First-principles data

DFT-LDA run on beta-tellurium trioxide, biaxially strained by -3% in the (0001) plane finished: calculated band gap = 1.65 eV; vs measured: unstrained TeO3 (VF3-type rhombohedral (phase I, beta-TeO3), R-3c): band gap 3.25 eV (powder)